Simulation summary

According to HSE, a 2D form of PbFI (+1.5% biaxial strain in its plane) has a calculated E_gap of 3.20 eV.

At the r²SCAN level, Al₂AsN [P-4m2, no. 115] shows a formation enthalpy of -0.74 eV/atom.

Experimentally, Ag2O (Pn-3m) has a volume of 17.98 Å³/atom (diffraction). At the revPBE level, cubic Ag₂O [Pn-3m, no. 224] shows a mean atomic volume of 19.1 Å³/atom.

At the GGA-PBE level, HfZr₂Ge₂O₁₀ [R-3m, no. 166] shows a calculated lowest direct band-gap energy E_dir of 2.019 eV.

According to r²SCAN, LiScSe₂ [Pna2₁, no. 33] (on the lattice of LiInSe2) has an electron band mass of 2.31 mₑ.

At the PET-OMat-S+D3(BJ) (machine-learned potential) level, GaAlO₃ [Cm, no. 8] (-0.8% uniaxial strain along [001]) shows an E_strained − E_unstrained of 0.494 meV per atom and a uniaxial stress σ (positive in tension) of -2.068 GPa.

At the PET-OMat-S (machine-learned potential) level, CoAgAlAs [Pm, no. 6] shows a mean atomic volume of 15.7 Å³/atom.

At the GGA-PBEsol level, AuCu3-type ScIn₃ [Pm-3m, no. 221] shows a bulk elastic modulus of 66 GPa.

At the PET-OMat-S (machine-learned potential) level, ordered Ga₀.₅Al₀.₅As [P3m1, no. 156] shows a mean atomic volume of 23.7 Å³/atom.

At the PET-OMat-S (machine-learned potential) level, ordered HgS₀.₆Se₀.₄ [Cm, no. 8] shows a lowest optical-branch frequency at the BZ center (negative for an imaginary mode) of 23.37 cm⁻¹.

According to GGA-PBEsol, SnGe₂Te₃ [P4/mmm, no. 123] (at 6 GPa) has a mean atomic volume of 25.2 Å³/atom.

At the GGA-PBEsol level, H₂CdGeO₄ [Pm, no. 6] shows a transverse sound velocity vt of the polycrystalline aggregate of 3.237 km s⁻¹ and a Debye temperature (elastic) of 519.5 K.

According to GGA-PBEsol, O3-type NaCoO₂ (remark: doubtful) has a calculated lowest direct band-gap energy E_dir of 0.923 eV.

At the GGA-PBE level, A15 Nb₃Pt [Pm-3n, no. 223] (-1% uniaxial strain along [110]) shows an average DOS within approximately ±0.2 eV of the Fermi level of 1.209 states/eV per atom.

According to PET-OMat-S (machine-learned potential), Ta₃Co₈Al [R3m, no. 160] has a mean atomic volume of 12.4 Å³/atom.

According to r²SCAN, Mg₄TiSiO₈ [F-43m, no. 216] has a calculated lowest direct band-gap energy E_dir of 5.159 eV.

In the lab, MnCo2Si (Fm-3m) shows an ordered moment of 3.57 μB (Heusler, for Mn). According to r²SCAN, Heusler MnCo2Si [Fm-3m] has an average DOS within approximately ±0.2 eV of the Fermi level of 0.275 states/eV per atom, an average vF of 5.768 10⁵ m/s, a spin polarization P close to the Fermi level of 99.75 % and a largest single-site spin moment (m_max) of 3.050 Bohr magnetons.

At the r²SCAN level, In4GaBP6 [Cm] (on the lattice of In4GaBAs6) (remark: doubtful: the result may have an error that comes from the set-up or the analysis) shows an average distance from the P site to its first coordination shell of 2.503 Å.

Experiment gives CO2 (Pa-3) a Poisson's ratio of 0.26 (80 K), a longitudinal speed of sound of 2.9 km/s (80 K, sound velocity measurement by Yamashita and Kato) and a transverse speed of sound of 1.65 km/s (80 K, sound velocity measurement by Yamashita and Kato). Experiment gives CO2 (solid, Pa-3) a Debye temperature of 140 K (calorimetric, from low-temperature heat capacity). At the GGA-PBEsol level, α-cristobalite-like CO₂ shows an elastic stiffness coefficient c33 of 215.4 GPa, an elastic stiffness coefficient c44 of 194.2 GPa, a ν_VRH of 0.112, a vL (polycrystal) of 9.901 km s⁻¹, a transverse sound velocity vt of the polycrystalline aggregate of 6.544 km s⁻¹ and a Debye temperature (elastic) of 1086 K.

According to PET-OMat-S (machine-learned potential), PbZrO₂Se [P4/mmm, no. 123] (remark: without LO-TO splitting) has a highest Γ-point phonon frequency of 380 cm⁻¹.

According to PET-OMat-S (machine-learned potential), MgBi₂TiO₆ [R3, no. 146] (+1.6% biaxial strain in the (0001) plane) has an E_strained − E_unstrained of 5.627 meV per atom and a direction-averaged in-plane stress σip (positive for tension) of 4.244 GPa.

In the lab, SiO2 (P41212) shows a volume of 14.11 Å³/atom (10 K, diffraction). At the BKS (force field) level, low cristobalite (SiO₂) shows a mean atomic volume of 13.2 Å³/atom.

According to GGA-PBEsol, B4 MgO (remark: doubtful: it includes the strain energy of another functional's geometry) has an E − E_rocksalt of 116.0 meV per atom.

In experiments on unstrained InGaP2 (phase not stated), the band gap is 1.86 eV (lattice-matched to GaAs; varies with ordering). At the PBE0 level, InGaP2 [P3m1] (-1.5% biaxial strain in the (0001) plane) shows a calculated E_gap of 2.43 eV.

At the GGA-PBE level, Co₃NiB₂ [Fmm2, no. 42] shows a calculated E_gap of 0.00 eV.

According to PET-OMAD-S+D3(BJ) (machine-learned potential), W2Mo2SSe7 [P3m1] (-2.4% biaxial strain in the (0001) plane) has an E_strained − E_unstrained of 17.39 meV per atom and a direction-averaged in-plane stress σip (positive for tension) of -6.530 GPa.

According to DFT-LDA, CaOsO₂Se [P4/mmm, no. 123] (at 9 GPa) has a mean atomic volume of 14.5 Å³/atom.

At the rev-vdW-DF2 level, ordered Ge₀.₂₅Si₀.₇₅O₂ [C2, no. 5] (+1% biaxial strain in the (001) plane) shows an electron band mass of 0.58 mₑ.

At the r²SCAN level, L11 NiCu (-3.6% biaxial strain in the (0001) plane, other dimensions held) shows a calculated E_gap of 0.00 eV.

Measurements on unstrained SrTiO3 (Pm-3m) find a band gap of 3.2 eV (298 K). According to optB88-vdW, tausonite (SrTiO₃) (+2.25% uniaxial strain along [111], other dimensions held) has a calculated E_gap of 1.75 eV.

At the GGA-PBEsol level, SrCaHfIrO₆ [I-4, no. 82] shows a mean atomic volume of 12.4 Å³/atom.

At the r2SCAN+rVV10 level, a 2D form of Pb₃Ge₅S₃Se₅ (on the lattice of Sn3Ge5S3Se5) (remark: doubtful) shows a valence band maximum below the vacuum level of 5.14 eV.